First-principles data

Within Boltzmann equation in r2SCAN, with Te's mass set to 45, Sc2SiTe (R-3m) (temperature: 300, mass of: Te, mass: 45.0) (remark: without scattering by electrons; metallic, and in good metals electrons carry most of the heat; the lattice part leaves out scattering by electrons, so may be too high) is found to have a mean lattice thermal conductivity at 300 K by the Boltzmann equation in r2SCAN, with one element's mass changed of 23.87 W/(m K), a lattice thermal conductivity in its best direction at 300 K by the Boltzmann equation in r2SCAN, with one element's mass changed of 24.21 W/(m K), a lattice thermal conductivity in its worst direction at 300 K by the Boltzmann equation in r2SCAN, with one element's mass changed of 23.21 W/(m K), a ratio of the best direction's lattice thermal conductivity to the worst's at 300 K by the Boltzmann equation in r2SCAN, with one element's mass changed of 1.04, a mean lattice thermal conductivity with one isotope of each element at 300 K by the Boltzmann equation in r2SCAN, with one element's mass changed of 24.36 W/(m K) and a lattice thermal conductivity along a at 300 K by the Boltzmann equation in r2SCAN, with one element's mass changed of 24.21 W/(m K). The (102) facet of CCr2Si2Th (P4/mmm, tetragonal) was studied in r2SCAN meta-GGA, where its work function equals 3.80 eV. Cu3Al3SiSe8 (P-4) was studied in r2SCAN meta-GGA, where its lattice thermal conductivity along a at 300 K by the Boltzmann equation in r2SCAN equals 4.90 W/(m K), its lattice thermal conductivity along b at 300 K by the Boltzmann equation in r2SCAN equals 4.90 W/(m K), its lattice thermal conductivity along c at 300 K by the Boltzmann equation in r2SCAN equals 5.34 W/(m K), its free path beyond which half of the heat is carried at 300 K by the Boltzmann equation in r2SCAN equals 130.2 nm, its mean lattice thermal conductivity with one isotope of each element at 300 K by the Boltzmann equation in r2SCAN equals 5.09 W/(m K) and its share of the heat-carrying phonons' scattering that is by four-phonon collisions at 300 K by the Boltzmann equation in r2SCAN equals 11.7 %. double perovskite Ca2NiO6W was studied in r2SCAN+U, Reuss's bound at 300 K, where its Reuss bulk modulus at 300 K by r2SCAN+U equals 152.9 GPa. C2HfTa3 (P-3m1, trigonal) was studied in r2SCAN meta-GGA, where its density equals 14.52 g/cm³, its energy above competing phases equals 82 meV/atom, its cohesive energy equals 8.22 eV/atom and its states at Fermi level equals 0.41 per eV per atom. Sb8Te9 (R-3m) was studied in HSE06+D3, where its volume equals 30.2 Å³ per atom. As measured, Sb8Te9 (R-3m) has a volume of 31.85 Å³/atom (293 K, diffraction). Within HSE06 hybrid DFT, AsHZr (P-6m2, hexagonal) is found to have a computed least direct gap of 0.11 eV. Within HSE06 hybrid DFT, cubic double perovskite Ba2MgO6W is found to have a computed least direct gap of 4.40 eV and a computed band gap with spin-orbit coupling of 4.33 eV.